Compound	Space group	Method	E_form [eV atom⁻¹]	expt.
cubic NaTaO3	Pm-3m	MACE-MPA-0+D3(BJ) (machine-learned potential)	-2.84	NaTaO3 (orthorhombic perovskite, Pnma): formation enthalpy -1378 kJ/mol (powder, 298 K, oxide melt solution calorimetry with thermochemical cycle)